1. B2 nickel monoaluminide: CHGNet 0.3.0 (machine-learned potential) Voigt–Reuss–Hill shear modulus 22.51 GPa, Young's modulus (Voigt–Reuss–Hill average) 64.50 GPa, elastic tensor component C$_{11}$ 167.8 GPa, elastic tensor component C$_{12}$ 154.9 GPa, elastic tensor component C$_{44}$ 48.48 GPa, Hill-averaged Poisson ratio 0.432 [measured: shear modulus 76 GPa, Young's modulus 188 GPa, C11 212 GPa, C12 143.2 GPa (B2), C44 112.1 GPa (B2), Poisson's ratio 0.31 (single crystal, aggregate average of measured single-crystal constants)]
2. trigonal InGaN$_{2}$ (P3m1, No. 156): PBEsol volume per atom 13.4 Å³ per atom
3. Sc5AlN6 (P2/m): PET-MAD-S 1.6 (machine-learned potential) lowest ω$_{opt}$(Γ) (< 0 if imaginary) 174.1 cm-1
4. cubic LaPt$_{4}$In (F$\bar{4}$3m, No. 216): MACE-MPA-0 (machine-learned potential) volume per atom 19.4 Å³ per atom
5. VWSe4, sheet, +4% biaxial strain in its plane: r2SCAN+rVV10 (remark: doubtful) work function φ 5.68 eV
6. Mn4CrSbO8 (C2): r²SCAN maximum atom-resolved spin moment 4.500 μ_B
7. orthorhombic Sn$_{2}$FeNbO$_{6}$ (Amm2, No. 38): PBE (remark: doubtful: the gap is so narrow that the bands may be inverted) electron effective mass 1.84 mₑ
8. monoclinic GeSi$_{5}$N$_{8}$ (Pm, No. 6), +2% biaxial (001) strain at constant perpendicular cell length: GFN1-xTB (tight binding) strain energy 11.82 meV atom⁻¹, ⟨σ$_{∥}$⟩ (tension positive) 7.890 GPa
9. cubic lead(II) zirconate (Pm$\bar{3}$m, No. 221): PBE0 calculated E$_{g}$ 4.16 eV
10. rhombohedral PbZnSe$_{2}$ (R3m, No. 160): LDA electron effective mass 0.21 mₑ
11. orthorhombic V$_{3}$CB$_{2}$ (Amm2, No. 38): PBEsol mean density of states in a window of roughly ±0.4 eV centred on E$_{F}$ 0.582 states/eV per atom
12. tetragonal InSc$_{2}$N$_{3}$ (I4/mmm, No. 139), fixed YSc$_{2}$N$_{3}$ cell: PBE Voigt–Reuss–Hill shear modulus 102.0 GPa, Young's modulus (Voigt–Reuss–Hill average) 247.8 GPa, elastic tensor component C$_{11}$ 304.3 GPa, elastic tensor component C$_{12}$ 23.16 GPa, elastic tensor component C$_{13}$ 101.4 GPa
13. trigonal Ge$_{2}$InSbTe$_{5}$ (P3m1, No. 156): r2SCAN+rVV10 mean density of states in a window of roughly ±0.2 eV centred on E$_{F}$ 0.276 states/eV per atom
14. rocksalt caesium hydride (Fm$\bar{3}$m, No. 225): PBEsol (remark: doubtful; without LO-TO splitting) highest Γ-point phonon frequency 402 cm-1
15. tetragonal BaSrHf2O6 (No. 123), uniaxial strain ∥ [010]: +1%: PBE volume per atom 14.6 Å³ per atom
16. hexagonal K$_{3}$Rb$_{3}$Bi$_{2}$ (P$\bar{6}$m2, No. 187): r²SCAN E$_{form}$ -0.49 eV per atom
17. rhombohedral Ag$_{3}$Co$_{3}$Sn$_{2}$ (R3m, No. 160), nonmagnetic calculation: PBE mean density of states in a window of roughly ±0.4 eV centred on E$_{F}$ 1.017 states/eV per atom, ΔE vs. the FM-initialized calculation 59.86 meV per Co atom
18. indium monoarsenide (InAs): SCAN (remark: without LO-TO splitting) highest Γ-point phonon frequency 212 cm-1 [measured: highest zone-centre phonon 217.4 cm⁻¹ (zincblende, 300 K, polarized micro-Raman)]
19. rhombohedral NaSbSeTe (R3m, No. 160): PBE volume per atom 29.3 Å³ per atom
20. Sr3Fe2O5Br2 (I4/mmm): PBE+D3(BJ) magnetic moment 0.65 μ_B/atom
21. tetragonal titanium(IV) oxide (TiO$_{2}$) (P4$_{2}$/nmc, No. 137): PET-MAD-S 1.6+D3(BJ) (machine-learned potential) volume per atom 9.8 Å³ per atom [measured: TiO2 (P42/mnm): volume 10.41 Å³/atom (diffraction)]
22. orthorhombic Ga$_{2}$InP$_{2}$As (Imm2, No. 44): PBEsol volume per atom 22.5 Å³ per atom
23. CdZnO2 (P3m1): MACE-MPA-0 (machine-learned potential) (remark: without LO-TO splitting) highest Γ-point phonon frequency 512 cm-1
24. orthorhombic Pd$_{5}$Mg$_{3}$ (Pbam, No. 55): PET-OMat-S (machine-learned potential) volume per atom 15.8 Å³ per atom